DFT results

| crystal | space group | system | measured | method | atomic volume [Å^3/atom] |
|---|---|---|---|---|---|
| monoclinic CaBi2S3O | No. 8 | - | - | DFT-LDA | 23.8 |
| trigonal GaPbIO6 | No. 149 | - | - | SCAN | 13.8 |
| hexagonal close-packed Al | - | uniaxial strain ∥ [0001]: -0.8% | unstrained Al (Fm-3m): volume = 16.60 Å³/atom (diffraction) | r2SCAN meta-GGA | 15.9 |
| rhombohedral Sb3Ga2As5 | No. 160 | - | - | MACE-MPA-0 (machine-learned potential) | 30.2 |
| TiCu2Al | Fm-3m | -1.6% biaxial strain in the (001) plane | unstrained TiCu2Al (Fm-3m): volume = 13.66 Å³/atom (diffraction) | HISS | 13.3 |
| Cs2ZnF4 | I4/mmm | - | - | DFT (PBEsol) | 18.6 |
| orthorhombic BaAl2Se2Te2 | No. 66 | - | - | r2SCAN+D4+SOC | 32.4 |
| trigonal AlGeO3 | No. 162 | 5 GPa | - | LAK | 11.5 |
| monoclinic ZrSe3 | No. 11 | +1.5% equibiaxial strain in (001) | unstrained ZrSe3 (P21/m): volume = 23.74 Å³/atom (diffraction) | GFN1-xTB (tight binding) | 22.4 |
| ReSeTe | Pm | - | - | rVV10 | 24.1 |
| trigonal Zn3STe2 | No. 164 | - | - | PET-OMAD-S (machine-learned potential) | 20.3 |
| monoclinic SnSi6C | No. 6 | - | - | r2SCAN+SOC | 18.6 |
| tetragonal Na2CuNbS4 | No. 121 | - | - | DFT (PBEsol) | 23.5 |
| rhombohedral BaLuTe2 | No. 166 | - | - | r2SCAN meta-GGA | 34.1 |
| orthorhombic Ga5As4P | No. 44 | - | - | HSEsol | 21.8 |
| hexagonal CsAlSi | No. 194 | - | - | r2SCAN meta-GGA | 32.7 |